Computed values

formula & symmetry & system & functional & calculated bandgap [eV] & observed \\
\hline
BeTe & F-43m & - & HSE06@PBE & 2.52 & band gap 2.8 eV \\
GaSe(10$\bar{1}$0) surface & P6$_3$/mmc & 13.1 Å thick layer & MS2 & 0.00 & bulk GaSe (layered): band gap 2.05 eV \\
Sr$_2$TiSnO$_6$(100) surface & P4/mbm & 8.5 Å thick layer & DFT (PBE) & 2.09 & - \\
Al2TeSe & R3m & sheet, 4 layers & PBEsol+D3(BJ) & 0.99 & - \\
ordered Hf$_{0.5}$Zr$_{0.5}$SeTe & P2/m & freestanding sheet, N = 2 layers & DFT (PBE) & 0.00 & - \\
KNaLa2Sn4O12 & Pmm2 & - & DFT (PBE) & 1.23 & - \\
LaAlO3 & I4/mcm & - & HSE06@PBE & 5.24 & LaAlO3 (amorphous): band gap 5.6 eV \\
Ta$_2$O$_5$(010) surface & Cmmm & 6.5 Å thick layer & DFT (PBE) & 1.73 & bulk Ta2O5 (phase not stated): band gap 3.9 eV \\
Sr$_3$ZrSn$_2$O$_9$ & Cmmm & - & PW91 & 1.90 & - \\
SnSeS(110) surface & Imma & 10.6 Å thick layer & DFT-LDA & 0.48 & SnSeS (alloy, P-3m1): band gap 1.59 eV (nanostructure, diffuse reflectance) \\
SrAuBi & P63/mmc & (11-20) surface, 7.3 Å film & DFT (PBE) & 0.00 & - \\
ordered Mg$_{0.4}$Hg$_{0.4}$Zn$_{0.2}$Te(010) surface & Cm & 4.5 Å thick layer & DFT (PBEsol) & 1.93 & - \\